First-principles data

Within DFT (PBE), Fe3Co3S8 [R-3m] (+1.5% biaxial strain in the (0001) plane) is found to have a lattice parameter along the a axis of 6.610 Å, a cell parameter along the c axis of 16.42 Å, a D_calc of 4.816 g cm⁻³, a nearest-neighbor distance averaged over all atoms of 2.174 Å, a shortest S–neighbor distance in the first coordination shell of 2.121 Å and a maximum first-shell S–neighbour separation r_max of 2.312 Å.

Ga3In2PAs4 [R3m] was studied in PET-OMat-S (machine-learned potential) (remark: without LO-TO splitting), where its highest-frequency Γ mode without LO–TO splitting equals 313 1/cm.

Within DFT (PBEsol), ordered In₀.₇₅Ga₀.₂₅N [No. 8] (+1.2% biaxial strain in the (100) plane) is found to have an E_strained − E_unstrained of 3.315 meV atom⁻¹ and an average in-plane stress (tensile positive) of 3.160 GPa.

When unstrained NbN (P63/mmc) is measured, the volume is 10.55 Å³/atom (diffraction). Within r2SCAN meta-GGA, δ′-NbN (+3% biaxial strain in the (0001) plane) is found to have a volume per atom of 11.1 Å^3/atom.

In the lab, SnPbS2 (teallite, Pnma) shows a density of 6.567 g/cm³ (calculated from X-ray cell). SnPbS2 [Fd-3m] was studied in DFT (PBEsol), where its D_calc equals 6.574 g cm⁻³, its nearest-neighbor distance averaged over all atoms equals 2.893 Å and its lattice parameter along the a axis equals 11.64 Å.

CuAu-ordered InGaP2 [P-4m2] was studied in PET-OMAD-S+D3(BJ) (machine-learned potential), where its C44 equals 45.58 GPa, its VRH Poisson's ratio equals 0.305, its HV (empirical estimate) equals 5.188 GPa, its isotropic aggregate VP equals 5.139 km/s, its transverse elastic wave velocity in the polycrystal equals 2.720 km/s and its Debye temperature derived from elastic moduli equals 322.9 K.

YVFe₁₁ [No. 44] was studied in DFT (PBE), where its ΔHf equals -0.06 eV per atom.

KLaTi₂O₆ [No. 38] (-1% biaxial strain in the (001) plane) was studied in PET-MAD-S 1.6 (machine-learned potential), where its volume per atom equals 11.8 Å^3/atom.

InAu3O2 [Cmme] was studied in DFT-LDA (remark: doubtful: it relaxed to a cell whose proportions differ from the given one's by over 8%), where its ΔHf equals -0.14 eV per atom.

Within DFT (PBEsol), Ni2AuIn2 [P3m1] is found to have a volume per atom of 16.5 Å^3/atom.

Within DFT (PBE), ordered AlAs₀.₂₅Sb₀.₇₅ [No. 215] is found to have a CBM effective mass of 0.17 m₀.

Within r2SCAN meta-GGA, ScNbC₂ [No. 166] is found to have a total density of states (TDOS) at EF of 0.135 states/eV per atom.

Within PET-OMat-S (machine-learned potential), MnFe2CoNi8 [Pmm2] (+1.2% uniaxial strain along [010]) is found to have an E_strained − E_unstrained of 0.812 meV atom⁻¹ and a σ_uniaxial (tensile > 0) of 1.965 GPa.

Within PET-OMAD-S+D3(BJ) (machine-learned potential), ordered YGa₀.₅Al₁.₅N₃ [No. 156] is found to have a volume per atom of 10.2 Å^3/atom.

When YPb3 (Pm-3m) is measured, the volume is 27.89 Å³/atom (diffraction). Within MACE-MPA-0 (machine-learned potential), YPb₃ [No. 221] is found to have a volume per atom of 29.1 Å^3/atom.

W3Re [Pm-3n] was studied in DFT (PBE), where its ΔHf equals 0.02 eV per atom.

Within MACE-MPA-0 (machine-learned potential), Pb₃CdS₂Te₂ [No. 123] is found to have a volume per atom of 30.2 Å^3/atom.

Experimentally, ZnS (zincblende, F-43m) has a band gap of 3.68 eV (300 K). 15R-ZnS was studied in PBE0, where its theoretical direct band gap equals 4.183 eV.

InLi₇O₄ [No. 12] was studied in GW (G₀W₀@PBEsol), where its theoretical E_gap equals 1.67 eV.

Fe4PtPdNi2 [Pmm2] (-4.5% biaxial strain in the (100) plane) was studied in DFT (PBEsol), where its theoretical E_gap equals 0.00 eV.

Within DFT (PBE), Hg2Zn6S7Se [P3m1] (+2% biaxial strain in the (11-20) plane, other dimensions held) is found to have a CBM effective mass of 0.10 m₀.

Within SevenNet-l3i5 (machine-learned potential), Ba₄SbNbS₈ [No. 12] (+2.4% uniaxial strain along [010]) is found to have an E_strained − E_unstrained of 2.503 meV atom⁻¹ and a σ_uniaxial (tensile > 0) of 1.109 GPa.

When Nb2O5 (α) is measured, the electron mass is 4 m_e (oxygen-deficient, n-type, Seebeck effect). Within optB88-vdW, Nb₂O₅ [No. 11] (+2.4% uniaxial strain along [100], other dimensions held) (remark: doubtful) is found to have a CBM effective mass of 1.00 m₀.

Within PET-OMAD-S (machine-learned potential), a sheet of WO2 (remark: without LO-TO splitting) is found to have a highest-frequency Γ mode without LO–TO splitting of 702 1/cm.